Benchmark for Sr2Co(PO4)2 (P21/c)

### Volume
| source | value | notes |
|---|---|---|
| measured | 13.48 Å³/atom | diffraction |
| r²SCAN+U | 13.53 Å³/atom | calculated |